Simulation summary

PBE0@PBE gives BaSrHf2O6 in P4/mmm, no. 123 a calculated minimum direct band gap of 6.406 eV. In experiments on AlP (F-43m), the smallest direct gap is 3.62 eV (zincblende, 300 K, excitonic gap, photoluminescence). PBE gives zinc-blende AlP a calculated minimum direct band gap of 3.070 eV. r2SCAN gives Ti2Si3C5 in P3m1, no. 156 (at a pressure of 5 GPa) a calculated minimum direct band gap of 1.424 eV. In experiments on BN (hexagonal (layered), P63/mmc), the smallest direct gap is 6.42 eV (film, 300 K, photocurrent excitation spectroscopy). r2SCAN gives w-BN in P63mc, no. 186 (under uniaxial strain of +3% in the [0001] direction, other dimensions fixed) a calculated minimum direct band gap of 8.115 eV. HSE06@PBE predicts that a sheet of Bi2S3 (in the Bi2Se3 lattice) has a calculated minimum direct band gap of 2.014 eV. LDA predicts that La2ScAlN4 in R3m, no. 160 has a calculated minimum direct band gap of 0.225 eV. PBEsol predicts that LaTaO4 in P-4m2 (on the lattice of LuTaO4) has a calculated minimum direct band gap of 1.627 eV. HSE06@PBE predicts that SnSi2O6 in C2, no. 5 (biaxial ε_∥ = +1.2%, (100) plane) has a calculated minimum direct band gap of 5.407 eV. r²SCAN0 gives Li3LaBi2 in P-3m1 (+1% biaxial strain in the (0001) plane) a calculated minimum direct band gap of 1.878 eV. PBE0@PBE predicts that a sheet of BiSb3Te6 has a calculated minimum direct band gap of 1.884 eV. When unstrained BaTiO3 (P4mm) is measured, the smallest direct gap is 3.05 eV (298 K, optical absorption). PBE predicts that tetragonal BaTiO3 (biaxial ε_∥ = -1.5%, (100) plane) has a calculated minimum direct band gap of 2.173 eV. HSE06 gives ScIn2N3 in Cmc21, no. 36 (+0.5% axial strain in the [001] direction) a calculated minimum direct band gap of 2.697 eV. PBE0@PBE predicts that MgCdSTe in R3m, no. 160 has a calculated minimum direct band gap of 2.128 eV. GW (G₀W₀@PBE) predicts that Sc2Ge2O5 in P-3m1, no. 164 has a calculated minimum direct band gap of 1.488 eV. As measured, GaP0.5As0.5 (alloy, F-43m) has a smallest direct gap of 2.04 eV (polycrystal, 1e+17 carriers per cm³, 300 K, electroreflectance). GW (G₀W₀@PBE) gives Ga2PAs in P-4m2 (+1% biaxial strain in the (100) plane) a calculated minimum direct band gap of 1.714 eV. PBE predicts that AuGaGeSe4 in I-4, no. 82 (strained +2.25% in shear between [001] and [100]) has a calculated minimum direct band gap of 0.546 eV.